Computed values

compound; symmetry; case; functional; remark; result; lab value
CuAgPtNiAl4; #47; -; PET-OMat-S (machine-learned potential); -; volume 14.0 Å³/atom; -
RbYbSe2; R-3m; -; DFT (r2SCAN); doubtful: two programs disagree under PBEsol; volume 29.6 Å³/atom; -
VO; #189; -; DFT (PBEsol); -; "density of states within about 0.2 eV of the Fermi level 1.044 states/eV per atom; spin polarisation near the Fermi level 21.06 %; largest spin moment on one atom 0.690 μB"; -
Pb2CGe; #160; -0.75% uniaxial strain along [0001]; r²SCAN+rVV10; -; "density of states within about 0.2 eV of the Fermi level 0.214 states/eV per atom; mean Fermi velocity 5.772 10⁵ m/s"; -
SrPtCl6; #166; -; r²SCAN+rVV10; doubtful: it includes the strain energy of another functional's geometry; energy of formation -1.47 eV/atom; -
K2BaIrO5; #71; +1% biaxial strain in the (001) plane; DFT (PBEsol); -; volume 15.8 Å³/atom; -
LiTaSe3; #161; -; DFT (PBEsol); doubtful; static permittivity 65.7; -
TiAl2; Cmmm; +2.25% shear strain between [001] and [010]; DFT (r2SCAN); -; "density of states within about 0.2 eV of the Fermi level 0.405 states/eV per atom; energy relative to the unstrained cell 2.692 meV/atom; shear stress 2.452 GPa"; -
MnO2; #58; +1.5% biaxial strain in the (001) plane; PET-OMat-S (machine-learned potential); -; "energy relative to the unstrained cell 4.374 meV/atom; mean in-plane stress, positive in tension 4.685 GPa"; -
CdBe4S3Te2; #44; +3.38% shear strain between [001] and [100]; HLE16; -; hole mass (harmonic mean over directions) 0.557 m_e; -
Mn3Fe3PdNi; Cmcm; at 4.5 GPa; DFT (r2SCAN); -; theoretical band gap 0.00 eV; -
PbGe3O8; #12; +1.6% uniaxial strain along [010], other dimensions held; DFT (PBEsol); -; "energy relative to the unstrained cell 3.254 meV/atom; uniaxial stress, positive in tension 6.600 GPa"; -
Co2Ag2Ni; #107; -; EAM (force field); without LO-TO splitting; top optical phonon 267 cm-1; -
SrAg2Te2; #164; -; HISS; -; "theoretical smallest direct gap 2.111 eV; hole mass (harmonic mean over directions) 0.322 m_e"; -
Ca2AlSbO6; #225; -; DFT (PBEsol); -; "density 4.805 g/cm³; mean distance to the nearest neighbour 2.050 Å; lattice constant a 7.658 Å; mean distance from the Ca site to its 12 nearest neighbours 2.708 Å"; -
Ca3MgIn16; #6; -; DFT (r2SCAN); -; density of states within about 0.4 eV of the Fermi level 0.413 states/eV per atom; -
ordered AsGaS1.5Te1.5; #160; +1% biaxial strain in the (0001) plane; rev-vdW-DF2; -; "energy relative to the unstrained cell 1.454 meV/atom; mean in-plane stress, positive in tension 0.960 GPa"; -
ordered Mg0.5Zn0.5ZrPt2; #160; R3m order with 25% unlike pairs; hybrid DFT (HSE06); -; density of states within about 0.4 eV of the Fermi level 0.392 states/eV per atom; -
ZrIrNiSn; #160; +2.4% uniaxial strain along [11-20], other dimensions held; vdW-DF-cx; -; "density of states within about 0.2 eV of the Fermi level 0.743 states/eV per atom; mean Fermi velocity 3.103 10⁵ m/s"; -
Ba2PbSe4; #139; -; DFT (r2SCAN); -; "density 5.553 g/cm³; mean distance to the nearest neighbour 2.858 Å; lattice constant a 5.399 Å; lattice constant c 16.37 Å; mean distance from the Pb site to its 6 nearest neighbours 2.727 Å"; -
Ta2W3CrN6; #12; -; DFT (r2SCAN); -; theoretical band gap 0.00 eV; -
Cs3NbO8; #121; -; hybrid DFT (HSE06); -; "density 4.378 g/cm³; mean distance to the nearest neighbour 1.896 Å; lattice constant a 7.450 Å; lattice constant c 8.468 Å; mean distance from the Cs site to its first shell of neighbours 3.257 Å"; a = 7.395 Å (powder X-ray diffraction)
Cu2MgSnS3Se; Cc; -; DFT (r2SCAN); -; energy of formation -0.63 eV/atom; -
Pb5S2SeTe2; I4mm; at 2 GPa; DFT (r2SCAN); -; hole mass (harmonic mean over directions) 0.175 m_e; -